Simulation summary

trigonal TiSi$_2$C$_3$ [P3m1], -4.5% biaxial strain in the (0001) plane, other dimensions held / PBE0 / calculated minimum direct band gap 2.564 eV
orthorhombic Pt$_3$In$_3$Sn$_2$ [Pmm2], -1% biaxial strain in the (100) plane / GGA-PBE (remark: doubtful: the k-mesh, or the interpolation on it, may be too coarse) / maximum first-shell bond length around indium 3.202 Å / relative change in the (100) interplanar spacing 1.242 %
Ni3VAsO8 [C2/m] / r²SCAN / total magnetic moment per atom 0.46 μ_B/atom
B2 LiAu / PW91 (remark: doubtful) / Fermi-surface average of v$_F$ 9.327 10⁵ m/s
tetragonal ordered Mn$_3$In$_{0.5}$Ga$_{0.5}$N [P4/mmm] / MACE-MPA-0 (machine-learned potential) / E$_{form}$ -0.29 eV/atom
orthorhombic ordered Ga$_{0.2}$Al$_{0.8}$P [Imm2], -0.5% uniaxial strain along [010] / GGA-PBE / hole effective mass (harmonic mean over directions) 0.320 m_e / strain-induced change in total energy 0.207 meV per atom / σ$_{uniaxial}$ (tensile > 0) -0.632 GPa
orthorhombic NaScBi$_2$Sb$_2$ [Amm2] / PET-MAD-S 1.6 (machine-learned potential) / lowest optical phonon frequency at Γ (imaginary shown as negative) 22.82 cm⁻¹
trigonal Zr$_5$NbN$_6$ [P-3m1] / MACE-MPA-0 (machine-learned potential) (remark: without LO-TO splitting) / highest phonon wavenumber at q = 0 (without LO–TO splitting) 479 cm⁻¹
rhombohedral LiAgCl$_2$ [R-3m] / DFT-LDA / E$_{form}$ -1.32 eV/atom
ordered Ge$_{0.5}$Sn$_{0.5}$Te$_2$, sheet / PBE+D3(BJ) / lowest optical phonon frequency at Γ (imaginary shown as negative) 39.93 cm⁻¹
Sr5Cl2Br8 [P4/n] / HSE06@PBE / calculated bandgap 5.83 eV
monoclinic ordered Sc$_{0.25}$Ga$_{0.25}$Al$_{0.5}$N [Pm] / PET-OMAD-S (machine-learned potential) / average volume per atom 11.6 Å3/atom
Lu$_2$Zr$_2$O$_7$ pyrochlore / r²SCAN (remark: doubtful) / hole effective mass (harmonic mean over directions) 1.243 m_e
cubic In$_3$Bi [Fm-3m], on the lattice of Li3Bi / GGA-PBE (remark: doubtful) / near-Fermi-level density of states (DOS, window half-width ≈ 0.2 eV) 0.512 states/eV per atom / Fermi-surface average of v$_F$ 11.24 10⁵ m/s
antifluorite Li$_2$Te [Fm-3m] / GW (G0W0@PBE) / calculated minimum direct band gap 4.527 eV
smithsonite (ZnCO$_3$) / PBE0 / calculated bandgap 6.55 eV
TiSn$_2$S$_3$Se$_3$, sheet, +1% uniaxial strain along a shortest lattice vector, other dimensions held / GGA-PBEsol / strain-induced change in total energy 0.637 meV per atom / uniaxial stress (tension positive) 0.597 N/m
RhCo3 [P-6m2], +3.6% uniaxial strain along [0001], other dimensions held / GGA-PBEsol / nearest-neighbor distance averaged over all atoms 2.498 Å / min. Co–1NN distance 2.480 Å / maximum first-shell bond length around cobalt 2.617 Å
rhombohedral ordered Ge$_{0.2}$Si$_{0.8}$ [R-3m] / MACE-MPA-0 (machine-learned potential) / compression modulus 82 GPa
orthorhombic CrMnO$_4$ [Cmmm], +2.4% uniaxial strain along [001], other dimensions held / GGA-PBE / total magnetic moment per atom 0.16 μ_B/atom [experiment: unstrained Mn0.5Cr0.5O2 (alloy, orthorhombically distorted rutile, CaCl2 type, Pnnm): saturation moment per atom 0.107 μB]
RuAl2 [I4/mmm], +2% uniaxial strain along [100] / GGA-PBE / lowest optical phonon frequency at Γ (imaginary shown as negative) 242.6 cm⁻¹
MnFeNi [Imm2] / MEAM (force field) / average volume per atom 11.8 Å3/atom
orthorhombic SiC [Pmm2] / SevenNet-0 (machine-learned potential) (remark: doubtful: it relaxed to a cell whose proportions differ from the given one's by over 8%) / average volume per atom 10.5 Å3/atom [experiment: SiC (R3m): volume 10.35 Å³/atom (diffraction)]
tetragonal Ir$_2$GeSi$_2$ [I4/mmm] / MACE-MPA-0 (machine-learned potential) / second-order elastic constant C$_{44}$ 37.70 GPa
tetragonal SrYGaO$_4$ [I4mm], at 8 GPa / DFT-LDA / CBM effective mass 0.56 m_e
rhombohedral Al$_4$Ga$_3$As$_7$ [R3m], R3m order with 29% unlike pairs / PET-OMat-S (machine-learned potential) / total energy minus that of the R3m configuration in which 14% of pairs are unlike 0.054 meV per atom
B2 RhAl [Pm-3m] / r²SCAN / D$_{calc}$ 8.169 g cm⁻³ / nearest-neighbor distance averaged over all atoms 2.579 Å / a-axis lattice constant 2.978 Å / mean distance between the rhodium site and the 8 closest atoms 2.579 Å [experiment: density 8.1 g/cm³ (X-ray), a = 2.98 Å (CsCl type)]
trigonal MoReS$_3$Se [P3m1], +3.6% biaxial strain in the (0001) plane / GGA-PBE / largest local spin magnetic moment μ$_{spin}$ 0.482 μB
orthorhombic Na$_3$Cl$_2$Br [Immm] / PET-OMat-S+D3(BJ) (machine-learned potential) / average volume per atom 23.0 Å3/atom
hexagonal Th$_5$Sn$_3$ [P6$_3$/mcm] / PET-OMat-S (machine-learned potential) / average volume per atom 31.3 Å3/atom [experiment: volume 30.53 Å³/atom (diffraction)]
tetragonal TiWRuAl$_2$ [I4mm], +1% uniaxial strain along [100] / r²SCAN / average volume per atom 14.8 Å3/atom
trigonal LaScO$_3$ [P-3m1] / GGA-PBEsol / hole effective mass (harmonic mean over directions) 3.497 m_e